How well do first-principles methods describe C10H12O14Y2 (P-1)?

Volume: calculated: r2SCAN+rVV10 9.52 Å³/atom | experiment: 9.95 Å³/atom (295 K, diffraction)